{"formula": "Ga3AsSb2", "sg": "I-4m2", "xc": "DFT-PBEsol", "remark": "without LO-TO splitting", "maximum zone-center phonon frequency (no LO-TO splitting) [1/cm]": 235}
{"formula": "Li2Ca2AsSb", "sg": "P4mm", "xc": "DFT-PBE", "remark": "without LO-TO splitting", "maximum zone-center phonon frequency (no LO-TO splitting) [1/cm]": 347}
{"formula": "tantalum niobium carbide TaNbC2", "sg": "P-6m2", "case": "under biaxial strain of +1.6% in the (0001) plane", "xc": "SevenNet-l3i5 (machine-learned potential)", "remark": "without LO-TO splitting", "maximum zone-center phonon frequency (no LO-TO splitting) [1/cm]": 595}
{"formula": "zirconium sulfide ZrS2", "case": "2D form", "xc": "DFT-PBEsol", "remark": "without LO-TO splitting", "maximum zone-center phonon frequency (no LO-TO splitting) [1/cm]": 343}
{"formula": "indium gallium zinc oxide InGaZnO4", "sg": "R3m", "case": "under biaxial strain of -1.2% in the (0001) plane", "xc": "DFT-PBEsol", "remark": "without LO-TO splitting", "maximum zone-center phonon frequency (no LO-TO splitting) [1/cm]": 626}
{"formula": "barium titanium tantalum oxide Ba2TiTaO6", "sg": "P4/mmm", "xc": "MACE-MPA-0 (machine-learned potential)", "remark": "without LO-TO splitting", "maximum zone-center phonon frequency (no LO-TO splitting) [1/cm]": 485}
{"formula": "hexagonal CrSi2", "case": "under biaxial strain of -2.25% in the (0001) plane", "xc": "DFT-PBEsol", "remark": "without LO-TO splitting", "maximum zone-center phonon frequency (no LO-TO splitting) [1/cm]": 502, "measured": "CrSi2 (P6222): highest zone-centre phonon = 456 cm⁻¹ (the highest Raman-active mode, at 295 K, by Raman spectroscopy, on a single crystal)"}
{"formula": "alpha-Ga", "xc": "PET-OMat-S (machine-learned potential)", "remark": "without LO-TO splitting", "maximum zone-center phonon frequency (no LO-TO splitting) [1/cm]": 222, "measured": "highest zone-centre phonon = 246 cm⁻¹ (Raman scattering)"}